DFT results

When scheelite strontium tungstate [I4_1/a] ((110)-plane biaxial strain: -1.2%) is calculated with HSE, the calculated band gap is 6.04 eV.
When ZrPtS4 [C2/m] is calculated with HSE06+D3, the relative energy vs. P2/m ordering is -23.27 meV/atom.
Experiment gives LaCoO3 (Pm-3m) a volume of 11.15 Å³/atom (diffraction). We ran MS2 on rhombohedral perovskite lanthanum cobaltite and found that its cell volume per atom is 10.9 Å³/atom.
We ran GGA-PBEsol on Ag3Ga2BiSe6 [C2/m] and found that its heat of formation is -0.28 eV atom⁻¹.
When C11H12FIN4O3 [P1] (at 1 GPa) is calculated with rVV10, the electron effective mass is 1.83 m_0.
When Pd3Si4 [C2/m] ((100) biaxial strain, ε_∥ = +3%, ε_⊥ = 0) is calculated with SevenNet-0 (machine-learned potential), the strain energy per atom is 24.80 meV/atom and the average in-plane normal stress (+ tensile, − compressive) is 7.492 GPa.
We ran PET-MAD-S 1.6 (machine-learned potential) on MgLi2SiS2Se2 [C2] and found that its cell volume per atom is 21.6 Å³/atom.
We ran HSE on vacancy-ordered double perovskite cesium tellurium bromide (+1.5% uniaxial deformation along [001], cell otherwise fixed) and found that its calculated smallest direct gap is 3.046 eV.
When Na2CdBr4 [Cmmm] is calculated with HSE (remark: doubtful), the hole effective mass (harmonic mean over directions) is 1.896 m_0.
We ran MS0 on ZrSi2 (zirconium disilicide) [P6_422] (fixed TaSi2 cell) and found that its average DOS within approximately ±0.2 eV of the Fermi level is 0.400 states/eV per atom.
We ran BEEF-vdW on Sr2TeI2 [R-3m] and found that its electron effective mass is 0.70 m_0.
We ran GGA-PBEsol on LaTi2FeO6 [R3] and found that its heat of formation is -2.78 eV atom⁻¹.
We ran r²SCAN on Ni2GeSi [Pmc2_1] (under uniaxial strain of +1.6% in the [100] direction) and found that its cell volume per atom is 12.6 Å³/atom.
When Sc2GeO5 [C2/c] (under uniaxial strain of -1% in the [010] direction) is calculated with PET-OMat-S (machine-learned potential), the strain energy per atom is 0.699 meV/atom and the longitudinal stress in uniaxial tension (+) or compression (−) is -1.711 GPa.
We ran rev-vdW-DF2 on HfSnPtSe6 [R3] (at 2 GPa) and found that its cell volume per atom is 23.3 Å³/atom.
We ran GGA-PBEsol on Co2PdNi3 [P2/m] and found that its magnetization M is 0.95 μ_B/atom.
We ran HSEsol on Co2Ag3Al3 [P4/mmm] (at 2.5 GPa) and found that its magnetization M is 0.34 μ_B/atom.
We ran GGA-PBEsol on BaHgSb2 [P4/nmm] (remark: doubtful) and found that its average DOS within approximately ±0.2 eV of the Fermi level is 0.216 states/eV per atom.
When Pt4Ni3 [R3] (ferromagnetically ordered) is calculated with r²SCAN, the average DOS within approximately ±0.4 eV of the Fermi level is 1.008 states/eV per atom, the spin polarisation in the vicinity of the Fermi level is -53.05 % and the highest spin magnetic moment among all atomic sites is 0.988 μB.
We ran PET-OMat-S (machine-learned potential) on YNiIn [C2/m] and found that its bulk modulus K is 75 GPa.
We ran GGA-PBEsol on Na2HfTaO6 [P4/mmm] and found that its elastic constant C33 is 412.6 GPa, its elastic constant C44 is 55.60 GPa, its Poisson's ratio (Voigt–Reuss–Hill average) is 0.281, its polycrystalline longitudinal sound velocity is 6.782 km s⁻¹, its isotropic aggregate V_S is 3.744 km s⁻¹ and its Debye temperature (elastic) is 528.4 K.
We ran r²SCAN on ZnCuAl4O8 [F-43m] (at 4 GPa) and found that its average DOS within approximately ±0.4 eV of the Fermi level is 0.221 states/eV per atom, its spin polarisation in the vicinity of the Fermi level is -98.02 % and its highest spin magnetic moment among all atomic sites is 0.651 μB.
We ran OFR2 on InBi2Te4 [Pbam] (remark: doubtful: it includes the strain energy of another functional's geometry) and found that its heat of formation is -0.17 eV atom⁻¹.
When Be5Fe [F-43m] (spins ferromagnetic) is calculated with HSE, the calculated band gap is 0.00 eV.